DFT results

Compound & Space group & Theory & Heat of formation [eV per atom] & measured \\
\hline
Mg2CdF6 & R-3 & r2SCAN+rVV10 & -3.27 & - \\
strontium disilicide & P4₂/mmc, tetragonal & DFT-r2SCAN & -0.38 & SrSi2 (I41/amd): formation enthalpy -120.9 kJ/mol, or -0.4177 eV/atom (298 K, Knudsen effusion mass spectrometry and weight loss) \\
potassium tetrachlorochromate(II) & P4/mmm, tetragonal & r2SCAN+U & -1.86 & K2CrCl4 (phase not stated): formation enthalpy -303.6 kcal/mol \\
CrSc₃O₆ & R3̄, rhombohedral & r2SCAN+U & -3.56 & - \\
Al₄ZnLiSb₅ & I4̄, tetragonal & DFT-r2SCAN & -0.29 & - \\
GdCs₅S₄ & P4₂/nmc, tetragonal & DFT-PBE & -1.27 & - \\
IrTeBr & F4̄3m, cubic & DFT-PBE & -0.23 & - \\
ZnK₃H₅ & I4/mcm, tetragonal & r2SCAN+rVV10 & -0.33 & - \\